Calculated properties

γ-TaNO, (100) plane strained biaxially by +1.2%; r2SCAN meta-GGA; lattice constant a 12.96 Å; lattice constant b 3.903 Å; lattice constant c 6.803 Å; density 8.586 g/cm³; mean distance to the nearest neighbour 1.948 Å; shortest distance from N to its first shell of neighbours 1.903 Å; vs lab value: TaNO (C2/m): a = 12.931, b = 3.874, c = 6.698 Å (powder X-ray diffraction, on the paper's own axes)